SrSnP (P4/nmm) by RPBE+D3 → calculated band gap 0.0 eV [lab value: band gap 0 eV (a metal, no gap)]
YF3 (P-3m1), (10-10) surface, 10.2 Å film by DFT (PBEsol) → calculated band gap 7.0 eV
Al2SbAs (P-4m2) by GW (G0W0@PBE) → calculated band gap 1.3 eV
ordered Sn0.5Ge0.5Te (Pm) by DFT (PBEsol) (remark: doubtful: the gap is so narrow that the bands may be crossed or inverted) → calculated band gap 0.1 eV
wurtzite InAs (P63mc), (10-10) surface, 14.9 Å film by HSE06+D3(BJ) → calculated band gap 1.0 eV [lab value: InAs (wurtzite, P63mc): band gap 0.48 eV (nanostructure, 10 K, polarized photocurrent spectroscopy)]
SnGe2Te3 (Cm) by hybrid DFT (HSE06) → calculated band gap 0.7 eV
BaSr2Si6N2O12 (P-3) by HSE06@PBE → calculated band gap 6.4 eV
WSTe (R3m) by hybrid DFT (HSE06) → calculated band gap 1.0 eV
HfTi2NbN4 (C2/m), (0 1 0) surface, 4.6 Å film by DFT (PBEsol) → calculated band gap 0.0 eV
1T-NbS2 (P-3m1), ultrathin sheet, 2 layers by PBE+D3(BJ) → calculated band gap 0.0 eV [lab value: bulk NbS2 (2H, P63/mmc): band gap 0 eV (a metal, no gap)]
HfO2 (P42/nmc) by AM05 → calculated band gap 4.6 eV [lab value: HfO2 (phase not stated): band gap 5.5 eV (bulk)]
alpha-Ga2O3 (R-3c), (0001) surface, 9.1 Å film by DFT (PBE) → calculated band gap 2.6 eV [lab value: bulk Ga2O3 (α, corundum, R-3c): band gap 5.1 eV]
CsRbSiBrI5 (Imm2), (0 1 0) surface, 11.9 Å film by HSE06@PBE → calculated band gap 1.1 eV
ordered Mg0.5Zn0.5O (P4/mmm), (1 1 0) surface, 10.6 Å film by DFT (LDA) → calculated band gap 1.3 eV [lab value: Mg0.5Zn0.5O (alloy): band gap 4.5 eV (film)]
Sn2Si2Ge3C (Cm), (0 1 0) surface, 5.8 Å film by DFT (PBE) → calculated band gap 0.0 eV
zinc blende CuCl, (1 1 0) surface, 7.5 Å film by DFT (PBE) → calculated band gap 1.6 eV [lab value: bulk CuCl (F-43m): band gap 3.4 eV (direct)]